Simulation summary

According to r²SCAN, Sc2S2Te in Immm (+3% biaxial strain in the (001) plane, other dimensions held) has a hole mass (harmonic mean over directions) of 0.322 m_e, an energy relative to the unstrained cell of 20.32 meV/atom and a mean in-plane stress, positive in tension of 4.144 GPa.
At the r²SCAN level, Fe<sub>3</sub>Co<sub>2</sub> intermetallic in P-3m1 shows a density of states within about 0.2 eV of the Fermi level of 0.295 states/eV per atom, a spin polarisation near the Fermi level of -34.40 % and a largest spin moment on one atom of 2.993 μB.
At the SevenNet-0+D3(BJ) (machine-learned potential) level, SO<sub>3</sub> in P2<sub>1</sub>/c (ε_[001] = -1%, uniaxial) shows a volume of 13.4 Å³/atom. In experiments on unstrained SO3 (P21/c), the volume is 13.78 Å³/atom (diffraction).
At the GGA-PBEsol level, Ti<sub>3</sub>Ru intermetallic in Fm-3m (under an applied pressure of 5 GPa) shows a net moment of 0.00 μB/atom.
According to GGA-PBEsol, Sr2CrNbO6 in Fm-3m (spins ferromagnetic) has a net moment of 0.30 μB/atom.
According to GGA-PBEsol, the nickel chromium titanium oxide NiCr<sub>2</sub>TiO<sub>6</sub> in R3 has a lattice constant a of 4.932 Å, a lattice constant c of 13.64 Å, a density of 5.314 g/cm³ and a mean distance to the nearest neighbour of 1.915 Å.
At the GGA-PBEsol level, Hg<sub>6</sub>La<sub>2</sub>SiGe in Amm2 (fixed La<sub>2</sub>Zn<sub>6</sub>SiGe cell) shows a theoretical band gap of 0.00 eV.
At the r2SCAN+D3(BJ) level, Ta<sub>2</sub>TiS<sub>2</sub>Se<sub>4</sub> in P3m1 shows an energy of formation of -1.07 eV/atom.
According to PET-MAD-S 1.6 (machine-learned potential), the barium strontium aluminum sulfide BaSrAl<sub>4</sub>S<sub>8</sub> in C222 ((100) in-plane biaxial strain of -2%) has an energy relative to the unstrained cell of 5.008 meV/atom and a mean in-plane stress, positive in tension of -1.677 GPa.
At the HSE06 level, the rubidium gold germanide Rb<sub>3</sub>AuGe<sub>4</sub> in Pmmn (fixed Cs<sub>3</sub>AuGe<sub>4</sub> cell) shows a theoretical smallest direct gap of 1.371 eV.
At the HSE06 level, ZnCu<sub>2</sub>GeS<sub>4</sub> in P-42m shows a theoretical smallest direct gap of 1.425 eV. Experiment gives ZnCu2GeS4 (Pmn21) a smallest direct gap of 2.38 eV (300 K, electrolyte electroreflectance).
At the GGA-PBEsol level, the barium zirconium oxide BaZrO<sub>3</sub> in I4/mcm shows a theoretical band gap of 3.17 eV. Measurements on BaZrO3 (cubic perovskite, Pm-3m) find a band gap of 5.3 eV.
At the HSE06 level, PbGeSi<sub>4</sub>N<sub>8</sub> in I-4 (sheared by +4.5% between the [100] and [001] axes) shows a theoretical band gap of 3.25 eV.
According to PET-OMat-S (machine-learned potential), FeGa2 in Fddd has a bulk modulus of 119 GPa.
At the GGA-PBEsol level, CdAg<sub>2</sub>SiS<sub>3</sub>Te in Cm ((001) in-plane biaxial strain of +1.6%) shows a theoretical smallest direct gap of 0.615 eV.
According to EAM (force field), Fe<sub>2</sub>Pd<sub>2</sub>Ni<sub>5</sub> intermetallic in C2/m ((010) in-plane biaxial strain of -1.5%) has an energy relative to the unstrained cell of 2.322 meV/atom and a mean in-plane stress, positive in tension of -2.164 GPa.
According to LDA, W (ε_[110] = -1%, uniaxial) has a volume of 15.4 Å³/atom. In the lab, unstrained W (Im-3m) shows a volume of 15.85 Å³/atom (298 K, diffraction).
According to r2SCAN+D3(BJ), NO in P2<sub>1</sub>/c (remark: doubtful: it relaxed to a cell whose proportions differ from the given one's by over 8%) has a hole mass (harmonic mean over directions) of 4.470 m_e.
According to GFN1-xTB (tight binding), W3ZrS7Te in P3m1 (remark: doubtful: it relaxed to a cell whose proportions differ from the given one's by over 8%) has a volume of 18.3 Å³/atom.
At the r2SCAN+D3(BJ) level, SbAs<sub>7</sub>O<sub>12</sub> in P1 shows an energy of formation of -1.29 eV/atom.
At the MACE-MPA-0 (machine-learned potential) level, ZrCoPtAl intermetallic in F-43m shows a lowest optical phonon at the zone centre (negative if imaginary) of 90.29 cm⁻¹.
At the HSE06 level, MgCd2Te3 in Cc (-0.5% uniaxial strain along [010]) shows a theoretical band gap of 2.08 eV.
According to HSEsol, the manganese titanium fluoride MnTiF<sub>6</sub> in P-1 has a volume of 15.0 Å³/atom.
According to MACE-MPA-0 (machine-learned potential), MnCu2Ga in Fm-3m (started as Fm-3m) has a lowest optical phonon at the zone centre (negative if imaginary) of 125.4 cm⁻¹.
According to HSEsol, the silver aluminum gallium sulfide Ag<sub>3</sub>AlGa<sub>2</sub>S<sub>6</sub> in P31c has a median energy of the optical transitions of 5.955 eV.
At the GGA-PBEsol level, Ga3Al2As2Sb3 in I-4m2 shows a theoretical band gap of 0.17 eV.
According to GGA-PBEsol, the hafnium titanium nickel antimonide HfTi<sub>2</sub>Ni<sub>4</sub>Sb<sub>4</sub> in Ama2 has a mean electron mass of 1.26 m_e.
At the r2SCAN+D3(BJ) level, C<sub>14</sub>H<sub>12</sub>O<sub>8</sub>S<sub>4</sub> in P-1 (ε_[001] = +0.5%, uniaxial) shows a volume of 11.1 Å³/atom. Experimentally, unstrained C14H12O8S4 (P-1) has a volume of 11.43 Å³/atom (100 K, diffraction).
At the HSE06 level, Zr<sub>3</sub>TiS<sub>6</sub>Se<sub>2</sub> in R-3m shows a median energy of the optical transitions of 3.723 eV.
At the r²SCAN level, In<sub>4</sub>Ga<sub>3</sub>BN<sub>8</sub> in P3m1 shows a theoretical smallest direct gap of 0.523 eV.
At the rSCAN level, Nb<sub>3</sub>W<sub>3</sub>Ga<sub>2</sub> intermetallic in R32 shows a density of states within about 0.2 eV of the Fermi level of 0.972 states/eV per atom.
According to HSE06+D3(BJ), urea phase IV (CH<sub>4</sub>N<sub>2</sub>O) (under an applied pressure of 0.5 GPa) (remark: doubtful: it relaxed to a cell whose proportions differ from the given one's by over 8%) has a mean electron mass of 1.02 m_e.